Computed values

According to PBE0@PBE, a (001)-oriented cotunnite-type zirconia surface in Pnma, orthorhombic (thickness t = 6.5 Å) has a theoretical smallest direct gap of 6.452 eV. Measurements on bulk ZrO2 (monoclinic, P21/c) find a smallest direct gap of 5.3 eV (electron energy loss spectroscopy).
According to PBE0@PBE, a (010)-oriented Sr3P4 surface in Fdd2, orthorhombic (thickness t = 4.3 Å) has a theoretical smallest direct gap of 2.720 eV.